DFT results

V7Te10 (C2/m); r2SCAN+rVV10 (remark: the magnetic order is undecided); total magnetic moment per atom 0.89 μB per atom
Li₃Ti₃Ta₅Ir₈Si₈ (Amm2); r2SCAN, harmonic; lowest Γ-point optical phonon frequency (r2SCAN, negative if imaginary) 83 cm-1; highest zone-centre mode frequency from r²SCAN, neglecting LO–TO splitting 483 cm-1; r2SCAN minimum phonon frequency ω_min over cell-doubling modes (< 0 if imaginary) 45 cm-1; wavenumber of the largest imaginary mode at the r²SCAN level (written as negative, 0 if absent) 0 cm-1; maximum phonon frequency (r2SCAN) 489 cm-1; r2SCAN phonon frequency averaged over all modes 243 cm-1
pyrite iridium ditelluride; HSE06; calculated bandgap 0.00 eV; vs measured: IrTe2 (C2/m): band gap 0 eV (a metal, no gap)
LiLa2YTa2O8F4 (P2/c); r2SCAN; theoretical density 6.57 g/cm^3; energy relative to competing phases 27 meV per atom; cohesive energy E_c 6.78 eV/atom
BaTm₂O₄ (Pnma), Hᵢ; derived from the study of a defect (r2SCAN, against HSE06's band edges), and from the study of self-trapping (r2SCAN, with the carrier's self-interaction removed); reaction energy for replacement of a hole by a proton -1.26 eV
Ru₂Ta₃O₁₀ (P4₂/mnm), V_O⁰, O-rich conditions; r2SCAN; E_f 4.47 eV
TiCuAg2 (P4/nmm); r2SCAN; ΔE_f -0.02 eV/atom
RbYO₂ (R3̄m); r2SCAN+rVV10; calculated bandgap 4.11 eV
Tl2CuTaTe4 (C2/c), (101) surface; r2SCAN+rVV10; surface formation energy 0.24 J/m2
Ba₃Y₂O₆ (Cmce); PBEsol; theoretical density 5.68 g/cm^3; energy relative to competing phases 43 meV per atom
Pb₃Er₈Bi₅Te₂₄(0 0 1) surface (Cm); RPBE; energy of adsorption of CO (GGA-RPBE) -0.01 eV; energy of adsorption of COOH (GGA-RPBE) 0.11 eV; DFT-RPBE adsorption energy of CO relative to that of COOH -0.13 eV
BaPtAl (P4/nmm); r2SCAN; V/N 29.1 Å3/atom
Hf₂Hg(0001) surface (P6₃/mmc); r2SCAN; surface formation energy 1.27 J/m2
SrLu2Y9Zn2S10 (P4/nmm); r2SCAN; bulk modulus 85 GPa
ordered Hg₀.₈Cd₀.₂Te (I4̄); r2SCAN+rVV10; G 13 GPa; tensile modulus 36 GPa; vs measured: Hg0.8Cd0.2Te (alloy, F-43m): Young's modulus 48.1 GPa (single crystal, (111) face, Bridgman-grown)
bismuth platinate pyrochlore; r2SCAN; theoretical density 10.79 g/cm^3; energy relative to competing phases 11 meV per atom; cohesive energy E_c 4.23 eV/atom
Lu₃Hf₂N₅ (R3̄m); r2SCAN; theoretical density 12.69 g/cm^3; energy relative to competing phases 4 meV per atom; cohesive energy E_c 7.01 eV/atom; electronic density of states at the Fermi level N(E_F) 0.18 per eV per atom
La2NiSnO6 (P21/c); r2SCAN+U; V/N 12.9 Å3/atom
W₂AlGeSi₂ (Aem2); r2SCAN; ΔE_f -0.16 eV/atom
CrTiO₅ (Pnma); r2SCAN+U; bulk modulus 40 GPa
Sc2ZrTaReOs3 (Pmm2), (011) surface; r2SCAN; surface formation energy 2.83 J/m2
Mg₃SnMo₆O₁₆ (R3̄m); r2SCAN; bulk modulus 134 GPa
Os2TaAl (Fm-3m), (311) surface; r2SCAN; surface formation energy 3.63 J/m2
LiLu2AgO4 (P-3m1), (0001) surface, against: InP; r2SCAN+rVV10; VBM depth below vacuum (semi-local functional) 4.15 eV; electron affinity at the semilocal level 1.07 eV